Calculated properties

Crystal, Symmetry, Case, Functional, Remark, Result, measured
GaAlNP, Pmm2, -1% biaxial strain in the (001) plane, PBEsol, -, V/N 14.9 Å³ per atom, -
CoSbO₄, I4̄m2, +0.8% biaxial strain in the (100) plane, PBE, doubtful, largest on-site spin moment 0.943 Bohr magnetons, -
ordered Mg₀.₅Zn₀.₅O, Cm, +4.5% uniaxial strain along [010], HSE06@PBE, -, theoretical electronic band gap 3.42 eV, "Mg0.5Zn0.5O (alloy): band gap 4.5 eV (film, metastable solid solution)"
SnO₂, C222₁, -, revPBE, -, V/N 23.1 Å³ per atom, SnO2 (P42/mnm): volume 11.92 Å³/atom (diffraction)
CdZn₅O₆, P3m1, -, PBEsol, -, V/N 12.4 Å³ per atom, -
HfSi₄C₅, I4̄, -, MACE-MPA-0 (machine-learned potential), -, softest optical mode frequency at q = 0 (negative if unstable) 138.7 cm-1, -
Ga₂AlAs₃, P3m1, -2.25% biaxial strain in the (0001) plane, GFN1-xTB (tight binding), -, V/N 22.5 Å³ per atom, -
ordered Sn₀.₅Si₀.₅C, P6₃mc, -1.5% uniaxial strain along [0001], PBEsol, doubtful: it includes the strain energy of another functional's geometry, strain energy per atom 1.125 meV per atom, -
SnHg₂SeTe₂, P3m1, -, r²SCAN+rVV10, doubtful: it includes the strain energy of another functional's geometry, formation energy per atom -0.19 eV per atom, -
CrNbCSi, R3m, -0.8% biaxial strain in the (0001) plane, r2SCAN, -, average DOS within approximately ±0.2 eV of the Fermi level 0.414 states/eV per atom; mean Fermi speed 4.640 10⁵ m/s; spin polarisation of the electronic states near the Fermi level -12.99 %; largest on-site spin moment 2.056 Bohr magnetons, -
rock-salt MgO, -, at 3 GPa, PBE0@PBE, -, theoretical electronic band gap 7.50 eV, "MgO (magnesia, Fm-3m) at ambient pressure: band gap 7.8 eV"
BiCu, P6₃/mmc, -, PBE, -, "average DOS within approximately ±0.2 eV of the Fermi level 0.417 states/eV per atom; mean Fermi speed 8.581 10⁵ m/s; ħω_p (directional average) 8.095 eV; basal-plane Drude plasma energy ħω_p 8.141 eV; bulk resistivity × MFP, directional mean 8.768 10⁻¹⁶ Ω m²; ρ0λ within the basal plane 8.667 10⁻¹⁶ Ω m²", -